At the PBEsol level, Na<sub>6</sub>Se<sub>5</sub>O (P31m) (constrained to the Na<sub>6</sub>S<sub>5</sub>O lattice) (remark: doubtful) shows a D(E) averaged from about 0.4 eV below to about 0.4 eV above E<sub>F</sub> of 0.250 states/eV per atom. According to LDA, Cd<sub>6</sub>S<sub>3</sub>Se<sub>2</sub>Te (P31m) ([1-100] axis strained uniaxially by +3%) has a ΔE vs. the undeformed cell of 3.412 meV/atom and an axial stress under uniaxial loading (tensile positive) of 1.360 GPa. At the PET-MAD-S 1.6 (machine-learned potential) level, TiMoN<sub>2</sub> (P3m1) (biaxial ε<sub>∥</sub> = -1.5%, (10-10) plane) shows a cell volume per atom of 9.7 Å³/atom. Experiment gives MnZn (Pm-3m) a volume of 14.47 Å³/atom (diffraction). According to LDA, MnZn (Pm-3m) has a cell volume per atom of 12.2 Å³/atom. According to PBEsol, C<sub>3</sub>Si<sub>3</sub>N<sub>8</sub> (P-6) has a cell volume per atom of 8.2 Å³/atom. At the LAK level, AuAg<sub>2</sub>Cu<sub>3</sub> (Fmm2) (remark: doubtful) shows a D(E) averaged from about 0.2 eV below to about 0.2 eV above E<sub>F</sub> of 0.242 states/eV per atom. According to PBEsol, NaCl-type SnSe (biaxial ε<sub>∥</sub> = +1.6%, (001) plane) has a lowest zone-center optical phonon frequency (negative if imaginary) of -28.71 cm⁻¹. At the PET-MAD-S 1.6+D3(BJ) (machine-learned potential) level, SiGeN<sub>2</sub>O (Cc) ([100] axis strained uniaxially by +1%) shows a ΔE vs. the undeformed cell of 0.805 meV/atom and an axial stress under uniaxial loading (tensile positive) of 2.069 GPa. According to MACE-MPA-0 (machine-learned potential), GeSiCSn (P3m1) has a heat of formation of 0.12 eV per atom. According to PBEsol, a nanosheet of Hf<sub>2</sub>TiSe<sub>6</sub> (uniaxial strain of -2% in the sheet plane, transverse to the shortest primitive vector) has an electron work function of 5.25 eV. At the PBE level, 2H-SiC (P6<sub>3</sub>mc) (remark: doubtful: it includes the strain energy of another functional's geometry) shows a relative energy E<sub>rel</sub> (reference: P3m1 structure) of 2.45 meV/atom. When Ni3Fe (Pm-3m) is measured, the ordered moment is 2.97 μB (for Fe, neutron diffraction). At the r2SCAN+rVV10 level, Ni<sub>3</sub>Fe (R-3m) shows a D(E) averaged from about 0.2 eV below to about 0.2 eV above E<sub>F</sub> of 0.937 states/eV per atom, an average v<sub>F</sub> of 3.427 10⁵ m/s, a spin polarisation in the vicinity of the Fermi level of -70.38 % and a largest local magnetic moment (spin contribution) of 2.841 μB. At the PBE+U level, Cs<sub>2</sub>MnW<sub>3</sub>O<sub>12</sub> (R-3m) shows a cell volume per atom of 15.3 Å³/atom. According to rev-vdW-DF2, Al<sub>2</sub>B<sub>2</sub>N<sub>3</sub>P (Pmm2) has a lowest zone-center optical phonon frequency (negative if imaginary) of -171.5 cm⁻¹. At the PBE+D3(BJ) level, WReS<sub>3</sub>Se (P3m1) shows a D(E) averaged from about 0.2 eV below to about 0.2 eV above E<sub>F</sub> of 0.414 states/eV per atom. At the PBEsol level, hcp Os (under biaxial strain of +3% in the (11-20) plane, other dimensions fixed) shows a D(E) averaged from about 0.2 eV below to about 0.2 eV above E<sub>F</sub> of 0.653 states/eV per atom, an average v<sub>F</sub> of 7.420 10⁵ m/s, a ΔE vs. the undeformed cell of 77.94 meV/atom and an avg. in-plane stress (+ = tension) of 27.62 GPa.